HSE06 predicts that Cd2 S5 Te1 Zn4 (space group P3) (under biaxial strain of -4.5% in the (0001) plane, other dimensions fixed) has a theoretical band gap of 2.83 eV.
HSE06 predicts that Cu4 Lu4 S1 Se7 (space group Imm2) has a theoretical band gap of 2.35 eV.
HSE06 gives Mg1 O4 Si1 Zn1 (space group Cm) a theoretical band gap of 4.46 eV.
PBEsol predicts that Ga1 In1 La3 Pt3 Sn1 (space group Pm) (under biaxial strain of -4.5% in the (100) plane, other dimensions fixed) has a theoretical band gap of 0.00 eV.
r²SCAN0 gives Cu2 S3 Si1 (space group Cm) a theoretical band gap of 1.35 eV. Experimentally, Cu2 S3 Si1 (Cc) has a band gap of 2.56 eV (powder).
HSE06 gives Pb7 Se8 Sn1 (space group Fm-3m) a theoretical band gap of 0.36 eV.
AM05 gives CuGa2PS2 (space group I-4m2) (+4.5% uniaxial strain along [001]) a theoretical band gap of 0.53 eV.
HSEsol predicts that In1 Sn1 W6 (space group Pm-3) has a theoretical band gap of 0.00 eV.
HSE06+D3 predicts that S2 Sn1 (space group R-3m) (+1.2% uniaxial deformation along [1-100]) has a theoretical band gap of 2.13 eV. Measurements on unstrained S2 Sn1 (CdI2 type, berndtite, P-3m1) find a band gap of 2.2 eV.
r2SCAN predicts that Br5 Rb2 V1 (space group I4mm) (uniaxially strained by -2.4% along [001], zero transverse strain) has a theoretical band gap of 0.00 eV.
HSEsol predicts that Sb2 Y1 (space group P4/nmm) has a theoretical band gap of 0.00 eV.
HSE06 gives Nb3 Se6 W1 (space group R3) a theoretical band gap of 0.00 eV.
LDA gives C2 Ge1 Si2 (space group R3m) a theoretical band gap of 0.00 eV.
LDA gives Al1 Fe1 Ge1 (space group I4mm) a theoretical band gap of 0.00 eV.
r²SCAN0 gives ordered GaTe0.5Se0.5 (space group P-3m1) (ordering with P-3m1 symmetry, 17% of pairs unlike) a theoretical band gap of 1.81 eV. When GaTe0.5Se0.5 (alloy, monoclinic, C2/m) is measured, the band gap is 1.8 eV (nanostructure, photoluminescence).
r2SCAN predicts that Al1 Au2 Ga1 S1 Se3 (space group P1) (fixed Ag2AlGaSSe3 cell) has a theoretical band gap of 1.86 eV.
r2SCAN predicts that In1 Nb6 Ti1 (space group Amm2) (pressurized to 1.5 GPa) has a theoretical band gap of 0.00 eV.
evGW0@r²SCAN predicts that F6 N1 Na1 Rb2 (space group Fm-3m) (fixed Cs2NaNF6 cell) has a theoretical band gap of 6.06 eV.
r²SCAN+SOC predicts that Cr1 O8 Rb1 Te2 (space group P-3) has a theoretical band gap of 1.91 eV.
HSE06 gives TiRh2Al5 (space group Cm) (-0.8% uniaxial strain along [001]) a theoretical band gap of 0.00 eV.
HSE06 predicts that YbB12 (space group Fm-3m) has a theoretical band gap of 0.00 eV. In experiments on it, the band gap is 0.01 eV (cubic UB12-type, high-resolution photoemission spectroscopy).
HSE06 predicts that K4CuAgSbBi (space group Cm) (+0.5% uniaxial strain along [001]) has a theoretical band gap of 1.54 eV.
DD-RSH-CAM predicts that Cl6 Mn1 Ti1 (space group R-3) ([11-20]–[0001] shear strain: +3.38%) has a theoretical band gap of 3.71 eV.
TM gives O3 Pb1 Sn1 (space group C2/m) (biaxially strained by +1.5% in the (001) plane) (remark: doubtful: the k-points may have missed a band edge, or a crossing of bands) a theoretical band gap of 2.04 eV. Experimentally, unstrained O3 Pb1 Sn1 (Fd-3m) has a band gap of 2.8 eV (powder, UV-vis diffuse reflectance).